How well do first-principles methods describe B2 TiOs (Pm-3m)?

Volume. Measurements give 14.61 Å³/atom (diffraction) and 14.47 Å³/atom (diffraction). Calculations give 14.87 Å³/atom with SevenNet-0 (machine-learned potential), 14.62 Å³/atom with DFT (r2SCAN), 14.04 Å³/atom with DFT (LDA), 14.99 Å³/atom with revPBE, 14.34 Å³/atom with DFT (PBEsol), 14.38 Å³/atom with PBEsol+SOC, 14.44 Å³/atom with r²SCAN0, 15.11 Å³/atom with rVV10, 14.81 Å³/atom with DFT (PBE), 14.51 Å³/atom with PBE0, 14.55 Å³/atom with r²SCANh, 14.5 Å³/atom with r²SCAN+rVV10, 15.03 Å³/atom with LAK and 14.47 Å³/atom with hybrid DFT (HSE06).